DFT results

[GGA-PBEsol] L12 PbPd₃, compare: elements: V_0 (PBEsol) = 16.45 A^3/atom, formation energy calculated with the PBEsol functional = -0.304 eV per atom [lab value: volume = 16.16 Å³/atom (diffraction), formation enthalpy = -118 kJ/mol, or -0.307 eV per atom (give or take 0.032, by direct synthesis calorimetry)]
[r²SCAN+rVV10] Fe₂CuS₆ [P2₁/c, No. 14], (100) face, spin-unpolarized: vacuum work function = 4.7 eV
[r²SCAN] orthorhombic In₂Ba₂O₅: ΔH_f = -2.3 eV per atom
[GGA-PBEsol] UTl₃KO₅ [P2/m, No. 10]: ΔH_f = -1.8 eV per atom
[effective-mass theory with HSE06 parameters and dopant level] Cd-doped GaAs (1.3×10¹⁴ cm⁻³) under +0.315% strain (remark: the next with an even envelope): energy separation to the next level = 13.6 meV
[r²SCAN] Pd₆Ba₂Sb [C2/m, No. 12]: total magnetic moment per atom = 0.0 Bohr magnetons per atom
[r²SCAN] Au₃Th [Pmmn, No. 59]: ΔH_f = -0.7 eV per atom
[r²SCAN] TiS [P6̄m2, No. 187]: ρ = 4.47 g/cm^3, decomposition energy ΔE_d (compound minus competing phases) = -124 meV/atom, cohesive energy = 5.47 eV per atom, D(E_F) = 0.15 per eV per atom [lab value: TiS (rhombohedral, high temperature form): density = 4.5 g/cm³]
[HSE] Be₇Te₅Se₂ [C2, No. 5]: ΔH_f = -0.6 eV per atom
[r²SCAN] NiMoB [Cmcm, No. 63]: ρ = 8.83 g/cm^3, decomposition energy ΔE_d (compound minus competing phases) = 83 meV/atom, cohesive energy = 5.83 eV per atom, D(E_F) = 0.55 per eV per atom
[r²SCAN] CeBaO₃ [Pnma, No. 62]: volume = 17 A^3/atom [lab value: volume = 17.02 Å³/atom (298 K, diffraction)]
[an estimate of Eu²⁺'s light (r²SCAN+U ΔSCF and a learned potential's force constants, scaled to measurement)] Rb₃PS₄ [Pnma, No. 62]: estimated photon energy of the 5d–4f luminescence of divalent europium = 2.18 eV
[HSE06, with the vacuum from r²SCAN+rVV10] β-Ga2Se3 [Cc], (010) surface: HSE06 E_vac − E_VBM at the most stable surface = 5.80 eV, electron affinity (EA) from the HSE06 hybrid functional = 3.61 eV
[GGA-PBEsol] AlGaSiO₅ [P1̄, No. 2]: total magnetic moment per atom = 0.0 Bohr magnetons per atom
[r²SCAN] MgDySi [Pnma, No. 62], (112) face: specific surface energy = 1.1 J m⁻²
[HSE] Hg₃PCl₃ [P3̄m1, No. 164]: calculated energy gap = 2.6 eV
[r²SCAN] CuPtMg [Pnma, No. 62]: ρ = 10.86 g/cm^3, cohesive energy = 4.25 eV per atom, D(E_F) = 0.326 per eV per atom
[our DFT code (r²SCAN)] crystal of GaP grown at anion share 0.5 and a temperature of 750 °C, with beryllium doping of 10^19 per cm³: decimal logarithm of the hole number density per cubic centimetre = 19.00, supersaturation in energy terms = -0.357 eV
[r²SCAN+rVV10] BiRb₂Cl₄F [Cmcm, No. 63]: ρ = 3.61 g/cm^3, decomposition energy ΔE_d (compound minus competing phases) = 41 meV/atom, cohesive energy = 3.31 eV per atom
[r²SCAN+rVV10] CrTeBr [Pmmn, No. 59] (remark: the magnetic order is undecided): largest atom-resolved magnetic moment = 3.06 Bohr magnetons, J_s = 0.45 T, abs((N_↑ − N_↓)/(N_↑ + N_↓)) at E_F = 66 %, energy of the lowest non-ferromagnetic order relative to the ferromagnetic state = 1 meV per magnetic atom
[r²SCAN+rVV10] RhBiS [P2₁3, No. 198]: ΔH_f = -0.5 eV per atom
[r²SCAN+rVV10] Pt₅Pd₂Ba₁₃ [C2/m, No. 12]: ΔH_f = -0.6 eV per atom
[GGA-PBE] Sn₂Au₇Cs₄ [R3̄m, No. 166]: ΔH_f = -0.4 eV per atom
[r²SCAN] Ni₂LaSb₂ [P4/nmm, No. 129]: ρ = 8.20 g/cm^3, decomposition energy ΔE_d (compound minus competing phases) = -26 meV/atom, cohesive energy = 4.41 eV per atom, D(E_F) = 0.43 per eV per atom
[r²SCAN+rVV10] AuYS₂ [P6₃/mmc, No. 194]: ΔH_f = -1.5 eV per atom
[r²SCAN] PbCuHo [P6₃mc, No. 186], (101̄2) face: r2SCAN-calculated energy of nondissociative adsorption of CH₄ = -0.25 eV
[VASP (PBE-D3)] PH₃ on the Zn site of Zn-doped MgO(001) at an applied strain of −3%: E_b = 0.184 eV
[r²SCAN+rVV10] Rh₂KP₂ [I4/mmm, No. 139]: ΔH_f = -0.8 eV per atom
[HSE06+D3] Cu3Al2Se4Br [I-4m2]: total magnetic moment per atom = 0.0 Bohr magnetons per atom
[r²SCAN] BaCu4As2 [R-3m], (0001) surface: vacuum work function = 4.0 eV
[r²SCAN] LuNaO₂ [C2/c, No. 15]: volume = 13 A^3/atom
[r²SCAN] CuTmSb₂ [P4/nmm, No. 129]: volume = 22 A^3/atom